Computed values

ISbTe (No. 11) by rVV10 → volume per atom 37.9 Å^3/atom; vs observed: ISbTe (C2/m): volume = 34.63 Å³/atom (diffraction)
Mg2SeTe (P3m1), -1% biaxial strain in the (0001) plane by DFT-PBEsol → volume per atom 29.3 Å^3/atom
As$_3$Bi$_2$GaIn$_4$ (No. 160), on the lattice of GaIn4As3Sb2 by HSEsol → computed band gap 0.00 eV
LiYPdPb (F-43m) by SevenNet-0 (machine-learned potential) → softest optical mode frequency at q = 0 (negative if unstable) 99.86 cm⁻¹
BaCu$_2$InSn (No. 119) by hybrid DFT (HSE06) → volume per atom 24.2 Å^3/atom
AlInMgTe$_4$ (No. 82) by HLE17 → computed direct gap E$_g$,dir 1.981 eV
BrClGaI (No. 11) by r2SCAN+D3(BJ) → softest optical mode frequency at q = 0 (negative if unstable) 15.13 cm⁻¹
Mg4Pt3AuGa2 (C2) by hybrid DFT (HSE06) → N(E) within ~0.4 eV of E$_F$ 0.266 states/eV per atom
AlMoNbNi (No. 216) by hybrid DFT (HSE06) → softest optical mode frequency at q = 0 (negative if unstable) 193.5 cm⁻¹
CdMgO$_3$Zn (No. 156), -1.5% uniaxial strain along [1-100] by DFT (r2SCAN) → volume per atom 13.2 Å^3/atom
AlPd (No. 166) by DFT-PBEsol → volume per atom 14.1 Å^3/atom
HfPt (No. 129) by DFT (LDA) → N(E) within ~0.2 eV of E$_F$ 0.786 states/eV per atom, ⟨v$_F$⟩ 3.895 10⁵ m/s